{"formula": "H|Ge1Si1|CH3 at −1.5% strain with 17×10¹² holes per cm²", "xc": "Quantum ESPRESSO (PBE, charged gate)", "Stark shift of the gap [meV]": 60, "capacitance-equivalent thickness [nm]": 1.67}
{"formula": "orthorhombic GeS", "sg": "Pnma", "case": "(100) surface", "measured": "GeS (Pnma): electron affinity 4.11 eV (photoemission ionisation energy minus band gap); GeS (orthorhombic (GeS-type, Pnma)): ionisation energy 5.7 eV (photoemission)", "xc": "band alignment in G0W0 (on r2SCAN's bands)", "ionisation energy by G0W0 [eV]": 5.57, "electron affinity by G0W0 [eV]": 3.86}
{"formula": "orthorhombic AlNaF4", "sg": "Cmcm, #63", "xc": "r2SCAN", "formation energy [eV per atom]": -3.60}
{"formula": "cubic Re2Y(111) surface", "sg": "Fd-3m, #227", "case": "alternative termination", "xc": "PBE", "surface energy [J/m²]": 2.15}
{"formula": "HfO2: the (−111) surface of monoclinic HfO2 with 5 F and 1 H added, and 2 O removed, structure 62f6b6", "xc": "Our DFT code (PBEsol)", "energy from the start [eV]": -0.07}
{"formula": "CuGaSe2 with 27% CuGaS2, doped with 10^18 cm⁻³ Na, grown at 950 °C with anion share 0.9 and copper share 0.9", "xc": "Our DFT code (r2SCAN)", "log10 of the compensating charge per cm³": 18.05, "supersaturation [eV]": -0.415}
{"formula": "perovskite-type Rh3LaB", "measured": "volume 15.27 Å³/atom (diffraction)", "xc": "r2SCAN", "volume [Å³ per atom]": 15.4}
{"formula": "orthorhombic Al4CoMn", "sg": "F222, #22", "xc": "r2SCAN", "formation energy [eV per atom]": -0.25}
{"formula": "tetragonal Sc2ThBaSi2(001) surface", "sg": "P4/nmm, #129", "xc": "r2SCAN", "work function [eV]": 2.23}
{"formula": "beta-SnF2", "sg": "P212121, #19", "measured": "SnF2 (C2/c): cohesive energy 3.81 eV per atom (heats of formation); SnF2 (monoclinic, C2/c): density 4.875 g/cm³ (single crystal, 293 K, X-ray)", "xc": "r2SCAN", "density [g/cm³]": 4.75, "cohesive energy [eV/atom]": 4.07}
{"formula": "monoclinic KLi2O3H3", "sg": "P21/m, #11", "xc": "r2SCAN+rVV10", "calculated band gap [eV]": 5.49}
{"formula": "Cs2HfCl6", "sg": "Fm-3m", "xc": "r2SCAN", "hole self-trapping energy [eV]": 0.99, "depth of the self-trapped hole's level [eV]": 2.82}
{"formula": "⅔ CH3 + ⅓ Br on Si(111) at −2% strain", "xc": "PBEsol", "grafting energy [eV per site]": -0.0334}
{"formula": "cubic BaCsAs", "sg": "F-43m, #216", "xc": "r2SCAN+rVV10", "bulk modulus [GPa]": 21, "shear modulus [GPa]": 5, "Young's modulus [GPa]": 14}
{"formula": "CsCdSbSe3", "sg": "P21/c", "xc": "HSE06", "calculated band gap [eV]": 2.33}
{"formula": "hexagonal Ga2Ir3K", "sg": "P6/mmm, #191", "xc": "r2SCAN", "largest atomic moment [μB]": 0.16, "magnetisation [T]": 0.05, "size of the spin polarisation at Fermi level [%]": 46, "lead of parallel spins over the best other order [meV per magnetic atom]": 4.2}